Computed values

| formula | symmetry | case | functional | remark | result | experiment |
|---|---|---|---|---|---|---|
| CuAu-type CuInS2 | - | - | vdW-DF2 | without LO-TO splitting | top zone-centre optical mode 258 cm^-1 | CuInS2 (I-42d): highest zone-centre phonon = 328 cm⁻¹ (infrared spectroscopy) |
| CdSbP | P3m1 | - | RPA@r2SCAN | doubtful: it includes the strain energy of another functional's geometry | formation enthalpy 0.16 eV atom⁻¹ | - |
| Sc3InY2N6 | P3m1 | - | PET-OMAD-S (machine-learned potential) | - | lowest zone-center optical phonon frequency (negative if imaginary) 80.23 cm^-1; mean κ_lat (T = 300 K) 9.111 W m-1 K-1; 300 K lattice thermal conductivity (LTC) transverse to the c axis 10.03 W m-1 K-1; c-axis lattice thermal conductivity at 300 K 7.265 W m-1 K-1; Tr(κ_L)/3 at 300 K with zero isotopic mass variance 9.115 W m-1 K-1 | - |
| GaS | Pnnm | +2% strain along the [100] axis, no transverse cell relaxation | DFT-HSE06 | - | calculated minimum vertical band gap 2.795 eV | unstrained GaS (hexagonal layered, P63/mmc): smallest direct gap = 3.1 eV |
| NaLiCuPS4 | I-4 | biaxially strained by +1.6% in the (001) plane | DFT-r2SCAN | - | a 6.097 Å; unit-cell edge length c 8.449 Å; calculated density 2.672 g/cm3; mean nearest-neighbour distance 2.245 Å; min. Li–1NN distance 2.490 Å; maximum first-shell bond length around lithium 2.490 Å | - |
| Cd5HgZn2Te8 | P3m1 | - | Stillinger-Weber (force field) | - | mean atomic volume 32.4 Å3/atom | - |
| ordered In0.5Al0.5S | Cc | - | DFT-PBEsol | - | transverse acoustic velocity v_T in polycrystalline form 2.349 km s⁻¹; θ_D from elastic constants 273.2 K | - |
| Ba4Cl3FAt4 | I-42m | - | rVV10 | - | hole effective mass m_h* harmonically averaged over directions 0.772 m₀; G_VRH 11.48 GPa; Young's modulus E in the Hill approximation 30.45 GPa; elastic modulus C11 47.99 GPa; elastic modulus C12 15.29 GPa | - |
| wurtzite InAs | - | +2% uniaxial deformation along [11-20] | GFN1-xTB (tight binding) | - | lowest zone-center optical phonon frequency (negative if imaginary) 14.69 cm^-1 | - |
| BaTiAs2O8 | P-3m1 | - | r2SCAN+rVV10 | - | hole effective mass m_h* harmonically averaged over directions 1.815 m₀ | - |
| Ca2OsO6 | P-3 | constrained to the Sr2OsO6 lattice | r2SCAN+D3(BJ) | - | calculated energy band gap 1.30 eV | - |
| TaNb3Se8 | R3m | - | vdW-DF3-opt2 | doubtful: the cell and its end members may not have kept one structure | formation energy referenced to the R3m phases of TaSe2 and NbSe2 -1.644 meV/atom | - |
| In2AlNAs2 | Cm | - | DFT-PBEsol | without LO-TO splitting | top zone-centre optical mode 665 cm^-1 | - |
| Nb4WCN4 | P-6m2 | - | DFT-HSE06 | - | electronic density of states near the Fermi level (within about 0.2 eV) 0.195 states/eV per atom | - |
| Y2Ni2Sn | Immm | - | DFT-PBEsol | - | formation enthalpy -0.62 eV atom⁻¹ | - |
| Sb3Ga2N4As | R3m | - | DFT-HSE06 | - | electronic density of states near the Fermi level (within about 0.2 eV) 0.217 states/eV per atom | - |